{"formula": "orthorhombic palladium monosilicide", "case": "pressure: 3 GPa", "xc": "r²SCAN", "lattice constant a [Å]": 5.544, "lattice constant b [Å]": 3.438, "lattice constant c [Å]": 6.102, "density [g/cm³]": 7.682, "mean distance to the nearest neighbour [Å]": 2.429, "shortest distance from Pd to another atom [Å]": 2.429, "observed": "PdSi (MnP type, Pnma) at ambient pressure: density 7.693 g/cm³ (X-ray density); PdSi (Pnma): a = 5.65, b = 3.4, c = 6.15 Å (powder, X-ray diffraction, on the paper's own axes)"}
{"formula": "Zn2Cd2S3Se", "sg": "Pmm2", "xc": "HSE06", "onset of strong absorption (10 per μm) [eV]": 3.880, "reflectance at 589 nm [%]": 17.04, "refractive index at 589 nm": 2.406, "extinction coefficient at 589 nm": 0.001, "refractive index at 193 nm": 2.848, "extinction coefficient at 193 nm": 1.265}
{"formula": "BaMoSe3", "sg": "P63/mmc", "xc": "optPBE-vdW", "formation energy [eV/atom]": -1.07}
{"formula": "Y4N2STe2", "sg": "C2/m", "xc": "r²SCAN", "electron effective mass [m_e]": 0.63}
{"formula": "FeNi2B", "sg": "Pnma", "xc": "r²SCAN", "density of states within about 0.4 eV of the Fermi level [states/eV per atom]": 0.592, "spin polarisation near the Fermi level [%]": -43.36, "largest spin moment on one atom [μB]": 2.774}
{"formula": "PbZnSe2", "sg": "P4/mmm", "xc": "N12-SX", "theoretical band gap [eV]": 0.00}
{"formula": "ZnN2O6", "sg": "Pa-3", "case": "-2.4% uniaxial strain along [110]", "xc": "r²SCAN+D3(BJ)", "remark": "doubtful", "electron effective mass [m_e]": 8.36}
{"formula": "Ba2CuO3", "sg": "Immm", "case": "(001) plane strained biaxially by +2.4%", "xc": "PBEsol", "volume [Å³/atom]": 17.1}
{"formula": "ordered Cd0.75Zn0.25S", "sg": "R-3m", "case": "pressure: 12 GPa", "xc": "SCAN", "volume [Å³/atom]": 17.2}
{"formula": "C10H10Br4N2Zn", "sg": "P21/c", "xc": "r²SCAN+D3(BJ)", "remark": "doubtful", "hole mass (harmonic mean over directions) [m_e]": 8.745}
{"formula": "C3H5N9", "sg": "P-1", "case": "(001) plane strained biaxially by +1%", "xc": "r²SCAN+D3(BJ)", "energy relative to the unstrained cell [meV/atom]": 0.258, "mean in-plane stress, positive in tension [GPa]": 0.454}
{"formula": "CoCu8", "sg": "I4/mmm", "xc": "EAM (force field)", "elastic constant C44 [GPa]": 79.63, "Poisson's ratio (Hill average)": 0.332, "longitudinal speed of sound in a polycrystal [km/s]": 4.761, "transverse speed of sound in a polycrystal [km/s]": 2.389, "elastic Debye temperature [K]": 350.9}
{"formula": "In3AlGaPAs4", "sg": "C2", "xc": "HSE06", "volume [Å³/atom]": 25.4}
{"formula": "NiFe3O6", "sg": "Cmmm", "xc": "r²SCAN", "remark": "not the ground state; doubtful", "magnetic moment [μB/atom]": 0.80}
{"formula": "NbSb6O12", "sg": "R-3", "xc": "r²SCAN", "formation energy [eV/atom]": -1.65}
{"formula": "Cd2AsN3", "sg": "Cmc21", "xc": "MACE-MPA-0 (machine-learned potential)", "formation energy [eV/atom]": 0.31}
{"formula": "TaMoRuIr5", "sg": "Pmm2", "xc": "HSE06", "remark": "doubtful: it includes the strain energy of another functional's geometry", "formation energy [eV/atom]": -0.57}
{"formula": "C18H10Cl2O2S2", "sg": "P-1", "case": "ε = -3.6% along [100], all other strain components zero", "xc": "LAK", "remark": "doubtful", "electron effective mass [m_e]": 6.19}
{"formula": "Sc2GeO4", "sg": "Fd-3m", "case": "pressure: 8 GPa", "xc": "PBEsol", "theoretical smallest direct gap [eV]": 2.304}
{"formula": "molybdenum monocarbide", "sg": "F-43m", "xc": "MS2", "volume [Å³/atom]": 12.7}
{"formula": "NbRuCoAl", "sg": "Pmmm", "xc": "PBEsol", "magnetic moment [μB/atom]": 0.17}
{"formula": "C2H4N2S2", "sg": "P21/c", "xc": "rVV10", "theoretical band gap [eV]": 2.08}
{"formula": "In3Ga4AlAs8", "sg": "Pm", "case": "-1% biaxial strain in the (010) plane", "xc": "r²SCAN", "lattice constant a [Å]": 6.721, "lattice constant b [Å]": 4.139, "lattice constant c [Å]": 14.11, "density [g/cm³]": 5.287, "mean distance to the nearest neighbour [Å]": 2.473, "shortest distance from In to its first shell of neighbours [Å]": 2.577}
{"formula": "sodium gallate", "sg": "R-3m", "case": "keeping the AgGaO2 lattice", "xc": "MS2", "electron effective mass [m_e]": 0.27}
{"formula": "HfZrIrCo", "sg": "F-43m", "xc": "r²SCAN", "remark": "not the ground state", "magnetic moment [μB/atom]": 0.44}
{"formula": "W2TiTe6", "sg": "P-6m2", "xc": "PBEsol+DMFT", "largest lasting moment of a d shell in the paramagnet [μB]": 0.099, "largest instantaneous moment of a d shell [μB]": 1.558, "mass enhancement of the quasiparticles": 1.112}
{"formula": "InSbSSe2", "sg": "P3m1", "case": "uniaxial strain ε = -0.5% along [11-20]", "xc": "rev-vdW-DF2", "electron effective mass [m_e]": 0.15}
{"formula": "TaCo4Al5", "sg": "P4/mmm", "case": "(001) plane strained biaxially by +0.5%", "xc": "r²SCAN", "density of states within about 0.2 eV of the Fermi level [states/eV per atom]": 0.418, "energy relative to the unstrained cell [meV/atom]": 0.694, "mean in-plane stress, positive in tension [GPa]": 1.718}
{"formula": "Pt3S3TeSe2", "sg": "Cm", "case": "(001) plane strained biaxially by +0.8%", "xc": "PET-OMat-S (machine-learned potential)", "remark": "doubtful: it relaxed to a cell whose proportions differ from the given one's by over 8%", "volume [Å³/atom]": 22.9}
{"formula": "Zr4Ta2SiC4", "sg": "C2/m", "case": "pressure: 2 GPa", "xc": "PBEsol", "density of states within about 0.4 eV of the Fermi level [states/eV per atom]": 0.331}
{"formula": "ordered Li3As0.5Sb0.5", "sg": "P-6m2", "xc": "PET-OMat-S+D3(BJ) (machine-learned potential)", "lowest optical phonon at the zone centre (negative if imaginary) [cm⁻¹]": 68.44}
{"formula": "C14H14I6Sn", "sg": "Cc", "xc": "PBEsol", "volume [Å³/atom]": 16.6, "observed": "volume 16.88 Å³/atom (300 K, diffraction)"}